Simulation summary

When Al3Pd2Sm (P6/mmm) is calculated with optB86b-vdW, the lattice parameter a is 5.404 Å and the c-axis lattice parameter is 4.219 Å. When it is measured, a = 5.397, c = 4.199 Å (single crystal, 20 K, single-crystal neutron diffraction). When Heusler GaMnRu2 is calculated with LAK, the lattice parameter a is 6.060 Å. Measurements on it find a = 5.992 Å (L21, 298 K). We ran r2SCANh on AuTeI (P2_1/c) and found that its lattice parameter a is 7.716 Å, its lattice constant b is 7.832 Å, its c-axis lattice parameter is 7.266 Å and its β angle is 106.59 deg. In experiments on AuTeI (P21/c), a = 7.313, b = 7.624, c = 7.255 Å (crystal structure determination, on the paper's own axes). When Sn2P2Se6 (tin hexaselenohypodiphosphate) (P2_1/c) is calculated with HSE06, the lattice parameter a is 6.884 Å, the lattice constant b is 7.952 Å, the c-axis lattice parameter is 11.949 Å and the β angle is 124.36 deg. When it is measured, a = 6.81, b = 7.679, c = 11.706 Å (diffraction structure determination, on the paper's own axes). When D023 zirconium trialuminide is calculated with B3LYP, the lattice parameter a is 4.028 Å and the c-axis lattice parameter is 17.422 Å. When it is measured, a = 3.999, c = 17.283 Å. We ran rVV10 on AlB2-type holmium diboride and found that its lattice parameter a is 3.287 Å and its c-axis lattice parameter is 3.863 Å. In experiments on HoB2 (P6/mmm), a = 3.283, c = 3.815 Å (polycrystal, powder X-ray diffraction). When In2HgTe4 (I-42m) is calculated with HSE06, the lattice parameter a is 6.262 Å and the c-axis lattice parameter is 12.838 Å. Experimentally, it has a = 6.186, c = 12.37 Å (defect stannite). We ran r2SCAN+rVV10 on Ca3Ga3TaSi2O14 (catangasite) (P321) and found that its lattice parameter a is 8.067 Å and its c-axis lattice parameter is 4.968 Å. In experiments on Ca3Ga3TaSi2O14 (P321), a = 8.11, c = 4.983 Å (single crystal, single-crystal X-ray diffraction). We ran r2SCAN+rVV10 on zinc-blende BP (F-43m) and found that its lattice parameter a is 4.531 Å. Experimentally, BP (F-43m) has a = 4.538 Å. When HgCr2Se4 (mercury chromium selenide) (Fd-3m) is calculated with B3LYP, the lattice parameter a is 11.005 Å. Experimentally, it has a = 10.725 Å (spinel). We ran vdW-DF3-opt2 on NiHoSb (F-43m) and found that its lattice parameter a is 6.279 Å. Measurements on it find a = 6.29 Å (diffraction). We ran optB86b-vdW on In3Ru (P4_2/mnm) and found that its lattice parameter a is 7.032 Å and its c-axis lattice parameter is 7.287 Å. When it is measured, a = 6.995, c = 7.236 Å (powder X-ray diffraction).